Simulation summary

BiNiTeO6 [P-31c] by r²SCAN -> spin wave stiffness 956 meV Å², exchange stiffness 3.4 pJ/m
double perovskite Ba2LaIrO6 [No. 148] by r²SCAN -> spin wave stiffness 376 meV Å², exchange stiffness 1.9 pJ/m
Y2RhSi2 [No. 12] by r²SCAN -> spin wave stiffness 739 meV Å², exchange stiffness 1.8 pJ/m
NbV2Fe3 [No. 123] by r²SCAN -> spin wave stiffness 1680 meV Å², exchange stiffness 26 pJ/m
Co2CrAl [No. 123] by r²SCAN -> spin wave stiffness 279 meV Å², exchange stiffness 7.8 pJ/m
Ni9RuGa2 [No. 123] by r²SCAN -> spin wave stiffness 854 meV Å², exchange stiffness 15 pJ/m
Na2CdRh2O6 [No. 12] by r²SCAN -> spin wave stiffness 202 meV Å², exchange stiffness 1.2 pJ/m
CoFeAlO4 [No. 76] by r²SCAN -> spin wave stiffness 233 meV Å², exchange stiffness 2.7 pJ/m
K3Li2GaF9 [No. 164] by r²SCAN -> spin wave stiffness 125 meV Å², exchange stiffness 0.27 pJ/m
V3Cr2Ni [No. 123] by r²SCAN -> spin wave stiffness 4800 meV Å², exchange stiffness 23 pJ/m
YCdCr2O8 [No. 119] by r²SCAN -> spin wave stiffness 278 meV Å², exchange stiffness 0.71 pJ/m
CaGaF6 [No. 225] by r²SCAN -> spin wave stiffness 404 meV Å², exchange stiffness 1.2 pJ/m
V4Ru3Ir [No. 47] by r²SCAN -> spin wave stiffness 1190 meV Å², exchange stiffness 19 pJ/m
SrMnSbO6 [P312] by r²SCAN -> spin wave stiffness 355 meV Å², exchange stiffness 2.3 pJ/m
La3Co4Al2 [No. 12] by r²SCAN -> spin wave stiffness 441 meV Å², exchange stiffness 5.2 pJ/m
La3CoTe [No. 176] by r²SCAN -> spin wave stiffness 668 meV Å², exchange stiffness 5.2 pJ/m
SrMgNi4 [No. 216] by r²SCAN -> spin wave stiffness 754 meV Å², exchange stiffness 5.0 pJ/m
Mg6GaO8 [Fm-3m] by r²SCAN -> spin wave stiffness 811 meV Å², exchange stiffness 2.2 pJ/m
BaBiOsO6 [No. 149] by r²SCAN -> spin wave stiffness 711 meV Å², exchange stiffness 1.9 pJ/m
Ti3Ni2IrGa3 [No. 189] by r²SCAN -> spin wave stiffness 255 meV Å², exchange stiffness 1.3 pJ/m
Ba2PtInO6 [No. 166] by r²SCAN -> spin wave stiffness 488 meV Å², exchange stiffness 1.3 pJ/m
Sr2RhZrO6 [P-1] by r²SCAN -> spin wave stiffness 667 meV Å², exchange stiffness 2.1 pJ/m
SrRuO3 [No. 167] by r²SCAN -> spin wave stiffness 504 meV Å², exchange stiffness 6.7 pJ/m; vs measured: SrRuO3 (Pnma): spin stiffness 94.2 meV Å² (at 10 K, by inelastic neutron scattering, on coaligned single crystals)
pseudo-hollandite RbCr5Se8 by r²SCAN -> spin wave stiffness 64 meV Å², exchange stiffness 1.2 pJ/m
Sc5Co2Te [I4/mcm] by r²SCAN -> spin wave stiffness 482 meV Å², exchange stiffness 1.2 pJ/m
LaEuCoH6 [No. 216] by r2SCAN+U -> spin wave stiffness 28 meV Å², exchange stiffness 1.0 pJ/m
BaLaCr2O8 [No. 5] by r²SCAN -> spin wave stiffness 353 meV Å², exchange stiffness 0.64 pJ/m
MgV6P4 [P-6m2] by r²SCAN -> spin wave stiffness 1340 meV Å², exchange stiffness 5.8 pJ/m
V2Ir3Pt3 [No. 187] by r²SCAN -> spin wave stiffness 818 meV Å², exchange stiffness 2.1 pJ/m
Cs2LiNiBr6 [No. 164] by r²SCAN -> spin wave stiffness 271 meV Å², exchange stiffness 0.37 pJ/m
Ta2MnSi3 [No. 194] by r²SCAN -> spin wave stiffness 570 meV Å², exchange stiffness 3.0 pJ/m
ScFe2BP [No. 107] by r²SCAN -> spin wave stiffness 498 meV Å², exchange stiffness 16 pJ/m